Calculated properties

## 19H-SiC, (0001) plane strained biaxially by +1.2%
Vashishta (force field) results
energy relative to the unstrained cell: 4.064 meV/atom
mean in-plane stress, positive in tension: 5.140 GPa

## PtSn$_{3}$S$_{8}$ in No. 166, (0001) plane strained biaxially by +1.6%
DFT (PBEsol) results
strain normal to the (0001) plane: -0.640 %

## TiSiO$_{4}$ in No. 3, -1.2% uniaxial strain parallel to [010]
r2SCAN meta-GGA results
remark: doubtful
hole mass (harmonic mean over directions): 2.161 m_e

## Mo$_{2}$W$_{2}$BP in No. 4, +0.5% uniaxial strain parallel to [100]
DFT (PBEsol) results
density of states within about 0.4 eV of the Fermi level: 0.543 states/eV per atom
energy relative to the unstrained cell: 0.372 meV/atom
uniaxial stress, positive in tension: 1.809 GPa

## AuAgTe in No. 63, -4.5% uniaxial strain parallel to [001]
WC results
calculated band gap: 0.00 eV

## SnNiZr$_{10}$As$_{4}$ in No. 97
DFT (PBE) results
largest spin moment on one atom: 0.000 μB

## GaAuTe$_{2}$ in No. 166
r2SCAN meta-GGA results
density of states within about 0.2 eV of the Fermi level: 0.504 states/eV per atom
mean Fermi velocity: 8.248 10⁵ m/s

## Ta4WZrC6 in P3m1
DFT (PBE) results
formation energy: -0.57 eV/atom

## SnMg$_{4}$SiO$_{8}$ in No. 216, (001) plane strained biaxially by +1.5%
DFT (PBE) results
calculated band gap: 2.85 eV

## Ac2ZnSn in Fm-3m, +1% biaxial strain in the (001) plane
r2SCAN meta-GGA results
remark: without LO-TO splitting
highest zone-center phonon frequency: 109 cm-1

## B20 RuGe in No. 198, (001) plane strained biaxially by -1.5%
MACE-MPA-0+D3(BJ) (machine-learned potential) results
volume: 14.0 Å³/atom

## Sn$_{4}$CsAs$_{3}$ in No. 123
PET-MAD-S 1.6 (machine-learned potential) results
remark: doubtful: it relaxed to a cell whose proportions differ from the given one's by over 8%
elastic constant C11: 29.43 GPa
elastic constant C12: 34.05 GPa
elastic constant C13: 16.78 GPa
elastic constant C33: 34.70 GPa
elastic constant C44: 4.88 GPa

## GeSi4C5 in R3m
SevenNet-l3i5 (machine-learned potential) results
volume: 10.9 Å³/atom

## GaInPAs in No. 160, (0001) plane strained biaxially by +2.4%
r2SCAN meta-GGA results
calculated band gap: 0.37 eV

## Al$_{3}$N$_{2}$As in No. 156
DFT (PBE) results
formation energy: -0.70 eV/atom

## InCuAgPd$_{3}$ in No. 187, 2.5 GPa
DFT (PBE) results
volume: 16.0 Å³/atom

## Sn$_{2}$In$_{3}$CuAg$_{2}$ in No. 6, sheared by +1.5% between the [010] and [100] axes
PET-OMAD-S (machine-learned potential) results
energy relative to the unstrained cell: 0.207 meV/atom
shear stress: 0.199 GPa

## CuAu-ordered InGaSb2 in P-4m2
DFT (PBE) results
volume: 33.2 Å³/atom

## WS$_{2}$, sheet, uniaxial strain of +1.6% in the sheet plane, transverse to the shortest primitive vector
Stillinger-Weber (force field) results
lowest optical phonon at the zone centre (negative if imaginary): 275.9 cm⁻¹

## TiZrHf$_{2}$O$_{8}$ in No. 111, -1.5% biaxial strain in (001), no Poisson relaxation
DFT-LDA results
calculated band gap: 3.38 eV

## Ga4P2AsSb in R3m
GFN1-xTB (tight binding) results
bulk modulus: 62 GPa

## MoReS$_{4}$ in No. 187
PBE+D3(BJ) results
formation energy: -0.69 eV/atom

## GaIn$_{2}$PAs$_{2}$ in No. 115
PET-MAD-S 1.6+D3(BJ) (machine-learned potential) results
volume: 25.2 Å³/atom

## Cd$_{2}$PI in No. 160, (0001) plane strained biaxially by -1.5%
r2SCAN+rVV10 results
calculated smallest direct gap: 0.369 eV

## BaSi$_{6}$N$_{8}$ in No. 44
DFT (PBEsol) results
formation energy: -1.28 eV/atom

## GaSc$_{3}$N$_{4}$ in No. 166
HSEsol results
calculated smallest direct gap: 2.685 eV

## ZnTe in No. 186
HSE06@PBE results
calculated band gap: 1.91 eV
experiment: ZnTe (sphalerite, F-43m): band gap 2.2 eV

## rhombohedral Sb in R-3m, +2% uniaxial strain along [11-20]
DFT (PBE) results
volume: 31.8 Å³/atom
experiment: unstrained Sb (R-3m): volume 30.21 Å³/atom (299 K, diffraction)

## spinel In$_{2}$CdO$_{4}$
HSE06@PBE results
calculated band gap: 2.26 eV

## In$_{4}$C$_{2}$Sn in No. 160
vdW-DF-cx results
formation energy: 0.74 eV/atom

## Ni$_{9}$PtFeMn in No. 156
MACE-MPA-0 (machine-learned potential) results
bulk modulus: 206 GPa

## LiCaAlF6 in P312
PW91 results
volume: 12.0 Å³/atom
experiment: LiCaAlF6 (P-31c): volume 11.63 Å³/atom (diffraction)